Computed values

compound	symmetry	measured	method	remark	result
AlSbO4	Pna21	-	G0W0 with the Bethe-Salpeter equation (from r2SCAN)	-	computed optical gap E_opt from G_0W_0 plus the Bethe-Salpeter equation 4.50 eV; lowest zero-momentum exciton energy EX (G0W0/BSE) 4.50 eV; computed exciton binding energy included in the optical gap 0.33 eV
Zr3SnO8	P-43m	-	G0W0 with the Bethe-Salpeter equation (from r2SCAN)	-	computed optical gap E_opt from G_0W_0 plus the Bethe-Salpeter equation 5.45 eV; lowest zero-momentum exciton energy EX (G0W0/BSE) 5.50 eV; computed exciton binding energy included in the optical gap 0.62 eV
Na2MoO4	Fd-3m	optical gap 4.57 eV (absorption edge from [F(R)hv]^2 plot, UV-Vis diffuse reflectance)	G0W0 with the Bethe-Salpeter equation (from r2SCAN)	-	computed optical gap E_opt from G_0W_0 plus the Bethe-Salpeter equation 4.64 eV; lowest zero-momentum exciton energy EX (G0W0/BSE) 4.67 eV; computed exciton binding energy included in the optical gap 2.84 eV
breyite (CaO3Si)	-	-	G0W0 with the Bethe-Salpeter equation (from r2SCAN)	-	computed optical gap E_opt from G_0W_0 plus the Bethe-Salpeter equation 7.30 eV; lowest zero-momentum exciton energy EX (G0W0/BSE) 7.30 eV; computed exciton binding energy included in the optical gap 0.69 eV
O4ThTi	No. 88	-	G0W0 with the Bethe-Salpeter equation (from r2SCAN)	estimated for the indirect exciton, with the direct one at 5.10 eV	computed optical gap E_opt from G_0W_0 plus the Bethe-Salpeter equation 4.96 eV
MgGa2SiP4	Pmn21	-	G0W0 with the Wannier-Mott model (from r2SCAN)	with the binding by the Wannier-Mott model	computed optical gap E_opt from G_0W_0 plus the Bethe-Salpeter equation 2.42 eV; lowest zero-momentum exciton energy EX (G0W0/BSE) 2.42 eV
H8Si9C4O15F6	P1	-	G0W0 with the Bethe-Salpeter equation (from r2SCAN)	-	computed optical gap E_opt from G_0W_0 plus the Bethe-Salpeter equation 7.20 eV; lowest zero-momentum exciton energy EX (G0W0/BSE) 7.20 eV; computed exciton binding energy included in the optical gap 0.73 eV
K2O3Sn2	No. 199	-	G0W0 with the Wannier-Mott model (from r2SCAN)	with the binding by the Wannier-Mott model	computed optical gap E_opt from G_0W_0 plus the Bethe-Salpeter equation 2.51 eV; lowest zero-momentum exciton energy EX (G0W0/BSE) 2.56 eV
Mg15O19Zn4	No. 148	-	G0W0 with the Bethe-Salpeter equation (from r2SCAN)	estimated for the indirect exciton, with the direct one at 5.83 eV	computed optical gap E_opt from G_0W_0 plus the Bethe-Salpeter equation 5.64 eV
Ac4I4O3	No. 25	-	G0W0 with the Bethe-Salpeter equation (from r2SCAN)	estimated for the indirect exciton, with the direct one at 1.51 eV	computed optical gap E_opt from G_0W_0 plus the Bethe-Salpeter equation 0.97 eV
HgSc2HfS6	C2/m	-	G0W0 with the Wannier-Mott model (from r2SCAN)	with the binding by the Wannier-Mott model	computed optical gap E_opt from G_0W_0 plus the Bethe-Salpeter equation 2.66 eV; lowest zero-momentum exciton energy EX (G0W0/BSE) 2.67 eV
O7Se4	No. 4	-	G0W0 with the Bethe-Salpeter equation (from r2SCAN)	estimated for the indirect exciton, with the direct one at 3.01 eV	computed optical gap E_opt from G_0W_0 plus the Bethe-Salpeter equation 2.91 eV
antifluorite Li2O	-	band gap 8.0 eV	G0W0 with the Bethe-Salpeter equation (from r2SCAN)	estimated for the indirect exciton, with the direct one at 7.71 eV	computed optical gap E_opt from G_0W_0 plus the Bethe-Salpeter equation 7.19 eV
Dy2NCl3	Pbcn	-	G0W0 with the Bethe-Salpeter equation (from r2SCAN)	4f levels left out	computed optical gap E_opt from G_0W_0 plus the Bethe-Salpeter equation 4.80 eV; lowest zero-momentum exciton energy EX (G0W0/BSE) 4.86 eV; computed exciton binding energy included in the optical gap 0.80 eV
Au2O48Sr16Ti11Zr3	No. 1	-	G0W0 with the Bethe-Salpeter equation (from r2SCAN)	-	computed optical gap E_opt from G_0W_0 plus the Bethe-Salpeter equation 1.73 eV; computed exciton binding energy included in the optical gap 0.38 eV
rhombohedral LaAlO3	R-3c	band gap 5.6 eV (perovskite)	G0W0 with the Bethe-Salpeter equation (from r2SCAN)	estimated for the indirect exciton, with the direct one at 5.85 eV	computed optical gap E_opt from G_0W_0 plus the Bethe-Salpeter equation 5.74 eV
F10K12SiTe3	No. 229	-	G0W0 with the Bethe-Salpeter equation (from r2SCAN)	-	computed optical gap E_opt from G_0W_0 plus the Bethe-Salpeter equation 4.24 eV; lowest zero-momentum exciton energy EX (G0W0/BSE) 4.24 eV; computed exciton binding energy included in the optical gap 0.61 eV
B8CdHg3O24Sn4	No. 148	-	G0W0 with the Bethe-Salpeter equation (from r2SCAN)	-	computed optical gap E_opt from G_0W_0 plus the Bethe-Salpeter equation 4.07 eV; computed exciton binding energy included in the optical gap 0.40 eV
CdInBr3	Pnma	-	G0W0 with the Wannier-Mott model (from r2SCAN)	with the binding by the Wannier-Mott model	computed optical gap E_opt from G_0W_0 plus the Bethe-Salpeter equation 3.33 eV; lowest zero-momentum exciton energy EX (G0W0/BSE) 3.42 eV
Li3Mg4NaO16Sb4	No. 5	-	G0W0 with the Bethe-Salpeter equation (from r2SCAN)	-	computed optical gap E_opt from G_0W_0 plus the Bethe-Salpeter equation 4.55 eV; lowest zero-momentum exciton energy EX (G0W0/BSE) 4.57 eV; computed exciton binding energy included in the optical gap 0.56 eV
CaMg2Zr3N6	Fddd	-	G0W0 with the Wannier-Mott model (from r2SCAN)	with the binding by the Wannier-Mott model	computed optical gap E_opt from G_0W_0 plus the Bethe-Salpeter equation 1.36 eV; lowest zero-momentum exciton energy EX (G0W0/BSE) 1.36 eV
Li2CaOS	P63/mmc	-	G0W0 with the Bethe-Salpeter equation (from r2SCAN)	-	computed optical gap E_opt from G_0W_0 plus the Bethe-Salpeter equation 5.53 eV; lowest zero-momentum exciton energy EX (G0W0/BSE) 5.53 eV; computed exciton binding energy included in the optical gap 0.42 eV
I5Pb2Rb	No. 140	-	G0W0 with the Bethe-Salpeter equation (from r2SCAN)	-	computed optical gap E_opt from G_0W_0 plus the Bethe-Salpeter equation 3.08 eV; lowest zero-momentum exciton energy EX (G0W0/BSE) 3.17 eV; computed exciton binding energy included in the optical gap 0.23 eV
O4PbSe	No. 15	O4PbSe (P21/c): band gap 4.3 eV (powder, diffuse reflectance)	G0W0 with the Bethe-Salpeter equation (from r2SCAN)	estimated for the indirect exciton, with the direct one at 5.01 eV	computed optical gap E_opt from G_0W_0 plus the Bethe-Salpeter equation 4.86 eV
LaO6TaTi	No. 149	-	G0W0 with the Bethe-Salpeter equation (from r2SCAN)	-	computed optical gap E_opt from G_0W_0 plus the Bethe-Salpeter equation 4.74 eV; lowest zero-momentum exciton energy EX (G0W0/BSE) 4.82 eV; computed exciton binding energy included in the optical gap 0.90 eV
Al2CaO6Th	No. 11	-	G0W0 with the Bethe-Salpeter equation (from r2SCAN)	-	computed optical gap E_opt from G_0W_0 plus the Bethe-Salpeter equation 7.02 eV; lowest zero-momentum exciton energy EX (G0W0/BSE) 7.12 eV; computed exciton binding energy included in the optical gap 0.46 eV
Ca3PbS4	No. 65	-	G0W0 with the Wannier-Mott model (from r2SCAN)	estimated for the indirect exciton, with the direct one at 3.82 eV, and with the binding by the Wannier-Mott model	computed optical gap E_opt from G_0W_0 plus the Bethe-Salpeter equation 3.73 eV
chalcopyrite-type GeP2Zn	-	band gap 2.2 eV	G0W0 with the Wannier-Mott model (from r2SCAN)	estimated for the indirect exciton, with the direct one at 2.08 eV, and with the binding by the Wannier-Mott model	computed optical gap E_opt from G_0W_0 plus the Bethe-Salpeter equation 1.97 eV
Sc3RhS6	C2/c	-	G0W0 with the Bethe-Salpeter equation (from r2SCAN)	-	computed optical gap E_opt from G_0W_0 plus the Bethe-Salpeter equation 1.92 eV; lowest zero-momentum exciton energy EX (G0W0/BSE) 1.95 eV; computed exciton binding energy included in the optical gap 0.40 eV
2H-CSi	No. 186	band gap 3.3 eV (2H, indirect)	G0W0 with the Wannier-Mott model (from r2SCAN)	estimated for the indirect exciton, with the direct one at 5.35 eV, and with the binding by the Wannier-Mott model	computed optical gap E_opt from G_0W_0 plus the Bethe-Salpeter equation 3.46 eV
Hf5O24Sn7	No. 1	-	G0W0 with the Bethe-Salpeter equation (from r2SCAN)	-	computed optical gap E_opt from G_0W_0 plus the Bethe-Salpeter equation 4.96 eV; lowest zero-momentum exciton energy EX (G0W0/BSE) 5.03 eV; computed exciton binding energy included in the optical gap 0.29 eV
As3InO9	No. 166	-	G0W0 with the Bethe-Salpeter equation (from r2SCAN)	-	computed optical gap E_opt from G_0W_0 plus the Bethe-Salpeter equation 4.47 eV; computed exciton binding energy included in the optical gap 0.34 eV